Computed values

## rhombohedral Ca$_{3}$SiO$_{5}$, -0.5% uniaxial strain along [0001]
PBEsol results
mean atomic volume: 13 Å^3/atom
measured: unstrained Ca3SiO5 (R3m): volume = 13.10 Å³/atom (diffraction)

## Sn$_{2}$VS$_{5}$Se (P3m1)
rVV10 results
mean atomic volume: 22 Å^3/atom

## BaAg2Se2 (I41/amd)
vdW-DF-cx results
mean atomic volume: 28 Å^3/atom

## BaHSBr (P63mc), on the lattice of BaHSI
r²SCAN results
remark: without LO-TO splitting
top zone-centre optical mode: 2693 cm^-1

## InNaGeF$_{6}$ (P312)
r²SCAN results
remark: without LO-TO splitting
top zone-centre optical mode: 595 cm^-1

## AlIn$_{3}$Sb$_{4}$ (R3m)
HSE06 results
calculated bandgap: 0.7 eV

## Ga$_{2}$MgGeN$_{4}$ (Pmm2)
TASK results
directional harmonic mean hole mass ⟨1/m$_{h}$*⟩⁻¹: 1.243 m_0

## L10 PdNi (P4/mmm)
HSE06 results
calculated bandgap: 0.0 eV

## rhombohedral BN, +3% uniaxial strain along [11-20], other dimensions held
TPSSh results
calculated lowest direct band-gap energy E$_{dir}$: 5.572 eV
measured: BN (hexagonal (layered), P63/mmc): smallest direct gap = 6.42 eV (film, 300 K, photocurrent excitation spectroscopy)

## Cl (R-3m)
HSE06+D3 results
lowest zone-centre optic mode frequency (negative when imaginary): 32.61 cm^-1

## RhBaO$_{6}$I (P312)
MACE-MPA-0+D3(BJ) (machine-learned potential) results
remark: without LO-TO splitting
top zone-centre optical mode: 593 cm^-1

## YLi5F8 (I-4m2), on the lattice of LaLi5F8
SevenNet-l3i5 (machine-learned potential) results
lowest zone-centre optic mode frequency (negative when imaginary): -79.82 cm^-1

## CuBa$_{2}$O$_{2}$F$_{2}$ (I4/mmm), +1.8% shear strain between [110] and [001]
HSE06 results
calculated bandgap: 0.0 eV

## Sr3SSe2 (P-3m1), at 0.5 GPa
r2SCAN+D3(BJ) results
ε$_{s}$: 10

## FeMn$_{2}$CrTi$_{2}$ (C2/m)
r²SCAN results
remark: doubtful; without LO-TO splitting
top zone-centre optical mode: 401 cm^-1

## Ga$_{3}$Y$_{4}$Al (P4/mmm)
MGGAC results
calculated bandgap: 0.0 eV

## MgNaAs (F-43m)
mTASK results
calculated bandgap: 3.0 eV

## CrSrF$_{6}$ (R-3m)
WC results
mean atomic volume: 12 Å^3/atom
measured: volume = 12.52 Å³/atom (diffraction)

## BiScSe (P4/nmm)
HSE06 results
calculated bandgap: 0.0 eV

## SnCuZr (P-6m2)
SevenNet-0 (machine-learned potential) results
K$_{0}$: 113 GPa

## MgBa$_{2}$Te$_{2}$F$_{2}$ (P-4m2)
PBE0 results
mean atomic volume: 28 Å^3/atom

## CrBaF$_{6}$ (R-3m), +0.5% biaxial strain in the (0001) plane
MVS results
DOS within ~0.2 eV of E$_{F}$: 0.847 states/eV per atom
spin polarisation near the Fermi level: 100 %
maximum atom-resolved spin moment: 2.057 μB

## Ga$_{3}$In$_{2}$BAs$_{6}$ (Pmm2)
optB88-vdW results
enthalpy of formation: -0.1 eV atom⁻¹

## Mg$_{2}$STe (R3m), +4.5% biaxial strain in the (0001) plane, other dimensions held
PET-MAD-S 1.6 (machine-learned potential) results
strain energy per atom: 33.07 meV atom⁻¹
average in-plane stress (tensile positive): 3.807 GPa